Computed values

GeP in No. 12 | HSE06@PBE | theoretical direct gap E<sub>g</sub>,dir 0.821 eV [expt.: band gap 0.9 eV]
CrTiN<sub>2</sub> in No. 166, tungsten substitutional on titanium, substituted fraction x = 1/7 | WC (remark: doubtful: it includes the strain energy of another functional's geometry) | substitution energy E<sub>sub</sub> 3.87 eV
(11-20)-oriented MgCd<sub>2</sub>ZnO<sub>4</sub> surface in No. 156, t<sub>film</sub> = 6.8 Å | PBEsol | surface energy γ 0.85 J/m^2
BiSbSeTe<sub>2</sub> in No. 12, sheet, layer count 2 | HSE06@PBE | theoretical band gap 0.84 eV
HfTaSe<sub>2</sub>Te<sub>2</sub> in No. 6, sheet, layer count 2 | rVV10 | density of electronic states g(E) within roughly 0.2 eV on either side of the Fermi level 0.499 states/eV per atom
Bi<sub>7</sub>Si in No. 221 | PET-OMat-S (machine-learned potential) | formation enthalpy 0.23 eV/atom
reidite (ZrSiO<sub>4</sub>) in No. 88, (001) facet, t<sub>film</sub> = 13.3 Å | HSE06 | theoretical band gap 5.72 eV [expt.: bulk ZrSiO4 (body-centred tetragonal, I41/amd): band gap 6.5 eV (approximate experimental value)]
(10-10)-oriented hcp Al surface, t<sub>film</sub> = 9.8 Å | CHGNet 0.3.0 (machine-learned potential) | surface energy γ 0.42 J/m^2 [expt.: Al (Fm-3m): mean surface energy 0.98 J/m² (crystal-vapor)]
ZnSnS3 in R3c | PET-MAD-S 1.6+D3(BJ) (machine-learned potential) | formation enthalpy -0.63 eV/atom
HfSnO4 in Cmmm, neutral O vacancy (next to 1 Hf and 2 Sn), under +1.6% of biaxial strain in the (100) plane ({110} on the underlying tetragonal axes), 24-atom cell, from the pure elements | PBE | defect formation energy 4.22 eV
Ti<sub>2</sub>Mo<sub>5</sub> in No. 12 | PBEsol | length of lattice vector a 9.880 angstrom | lattice constant b 3.122 angstrom | unit-cell parameter c 7.035 angstrom | volumetric mass density 8.908 g/cm3 | mean nearest-neighbour distance 2.683 angstrom | angle between the a and c axes of the conventional cell 98.62 degrees
Ti<sub>2</sub>Sn<sub>2</sub>Te<sub>3</sub>SSe<sub>4</sub>, sheet | PBEsol (remark: doubtful: the cells may differ in a second way, such as a distortion that only some of them made, so their differences needn't come from the stated change) | density of electronic states g(E) within roughly 0.4 eV on either side of the Fermi level 0.290 states/eV per atom
AcCl<sub>3</sub> in No. 176 | r2SCAN | theoretical widest DOS gap near the Fermi level E<sub>F</sub> 5.616 eV | theoretical energy separation between the highest filled and lowest empty states 5.616 eV
(11-20)-oriented ZnPbNP surface in No. 156, t<sub>film</sub> = 7.5 Å | SevenNet-l3i5 (machine-learned potential) | surface energy γ 0.38 J/m^2
rutile SnO<sub>2</sub> in No. 136 | PBEsol | formation enthalpy -1.77 eV/atom [expt.: formation enthalpy -580.7 kJ/mol (tetragonal, 298 K)]
Zr<sub>2</sub>AuSe<sub>4</sub> in No. 227 | MACE-MPA-0 (machine-learned potential) | atomic volume 25.5 Å³/atom
Li<sub>5</sub>In<sub>4</sub>, (0001) film, ~9 Å slab cut parallel to {111} of the cubic parent structure, with Cd occupying the outermost Li sites | PBEsol | theoretical band gap 0.00 eV
HfZr<sub>2</sub>Ti<sub>2</sub>N<sub>5</sub> in No. 8, oxygen substitutional on nitrogen (next to 1 Hf, 1 Ti and 4 Zr), substituted fraction x = 1/15 | PBE (remark: doubtful: it includes the strain energy of another functional's geometry) | substitution energy E<sub>sub</sub> -1.45 eV
GeSi<sub>2</sub>C<sub>2</sub>Sn in No. 119, antimony substitutional on tin, substituted fraction x = 1/5 | AM05 | density of electronic states g(E) within roughly 0.4 eV on either side of the Fermi level 0.135 states/eV per atom
fcc Co, copper substitutional, substituted fraction x = 1/27 | PBE | length of lattice vector a 3.521 angstrom | average distance from the impurity site to the 12 nearest atoms 2.517 angstrom | ΔV<sub>atom</sub>/V<sub>atom</sub> 0.302 %
ordered Ta<sub>0.2</sub>Nb<sub>0.8</sub>N in No. 187, tungsten substitutional on tantalum, substituted fraction x = 1/4 | PBEsol | substitution energy E<sub>sub</sub> 1.43 eV
(001)-oriented Ta surface in No. 229, t<sub>film</sub> = 16.4 Å | PBEsol | mean nearest-neighbour distance 2.798 angstrom | height difference between the highest and lowest nuclei in the film 14.45 angstrom | shortest interatomic distance 2.737 angstrom
ScAlO3 in R3c | MACE-MPA-0 (machine-learned potential) (remark: without LO-TO splitting) | highest Γ-point phonon frequency 694 1/cm
BiSbTe<sub>3</sub> in No. 160, sheet, layer count 3 | r2SCAN+rVV10 | theoretical direct gap E<sub>g</sub>,dir 0.458 eV